Simulation summary

## GaN (gallium nitride) (R3m)
r2SCAN+D4 results
volume: 11 Å³/atom
expt.: GaN (P63mc): volume = 11.52 Å³/atom (diffraction)

## delafossite CuAlO2 (R-3m)
LDA results
volume: 10 Å³/atom
expt.: volume = 10.04 Å³/atom (diffraction)

## In2PSb (R3m), 6 GPa
PBEsol results
volume: 27 Å³/atom

## In4AsPSb2 (I-4), -1% uniaxial strain along [001]
PBEsol results
volume: 30 Å³/atom